Calculated properties

Task: estimate the r2SCAN result for AgGaTe2 (I-42d).
Answer: temperature of fusion (T_fus) 927.0 K
In the lab, it shows a melting point of 717 °C.

Task: estimate the PBE result for TaLaBa₂O₆ (#12).
Answer: cell parameter a 10.61 Å, b 6.144 Å, cell length c 6.208 Å, density ρ 6.925 g cm⁻³, mean distance to the closest neighbouring atom 2.200 Å and interaxial angle β in the conventional cell 125.1 °

Task: estimate the PBEsol result for Na₃PAs₂I₂ (#42).
Answer: density ρ 3.281 g cm⁻³, mean distance to the closest neighbouring atom 2.727 Å, cell parameter a 8.426 Å, b 12.83 Å, cell length c 9.433 Å and mean distance d_avg of the 5 nearest atoms from the I site 3.158 Å

Q: What does r2SCAN give for a sheet of W3Se5Te (remark: doubtful)?
A: The valence band maximum below the vacuum level is 5.05 eV.

Q: What does LDA give for kappa-carbide AlFe₃C?
A: The net magnetic moment μ is 0.61 Bohr magnetons per atom.

Q: What does r2SCAN give for RhCoF₅ (#15)?
A: The net magnetic moment μ is 0.43 Bohr magnetons per atom.

Q: What does vdW-DF-C09 give for AlB₃N₃P (#8)?
A: The electron effective mass is 0.57 mₑ.

Task: estimate the WC result for ScIn2AlO6 (R3) (on the lattice of ScGa2AlO6) (remark: doubtful).
Answer: reciprocal of the direction-averaged inverse hole effective mass 1.281 mₑ

Q: What does PBEsol give for SnSi2Ge3 (I-4m2) (remark: without LO-TO splitting)?
A: The highest-frequency Γ mode without LO–TO splitting is 383 cm⁻¹.

Task: estimate the Stillinger-Weber (force field) result for ordered Zn₀.₅Hg₀.₅Se₀.₅Te₀.₅ (#25) (-0.5% biaxial strain in the (100) plane) (remark: without LO-TO splitting).
Answer: highest-frequency Γ mode without LO–TO splitting 302 cm⁻¹

Q: What does PBE give for β-sodium acid sulfate?
A: The V/N is 12.5 Å³ per atom.

Task: estimate the PBEsol result for beta-cobalt monoaluminide (on the lattice of CoFe).
Answer: net magnetic moment μ 0.00 Bohr magnetons per atom

Task: estimate the PBEsol result for Hf₂MgO₅ (#63).
Answer: V/N 13.1 Å³ per atom

Task: estimate the PBE+D3(BJ) result for ordered In₀.₅Ga₁.₅O₃ (#146) (+2.4% uniaxial strain along [0001], other dimensions held).
Answer: computed minimum vertical band gap 1.732 eV
Measurements on In0.5Ga1.5O3 (alloy, monoclinic beta-Ga2O3 type (dominant), C2/m) find a band gap of 4.55 eV (film).

Q: What does HSE06@PBE give for GeSiN₂O (#9)?
A: The computed minimum vertical band gap is 5.434 eV.

Q: What does PBE give for rock-salt scandium monoantimonide (#225)?
A: The density ρ is 5.452 g cm⁻³, the mean distance to the closest neighbouring atom is 2.939 Å, the cell parameter a is 5.878 Å and the mean distance d_avg of the 6 nearest atoms from the Sb site is 2.939 Å.
Measurements on it find a = 5.86 Å (rock-salt).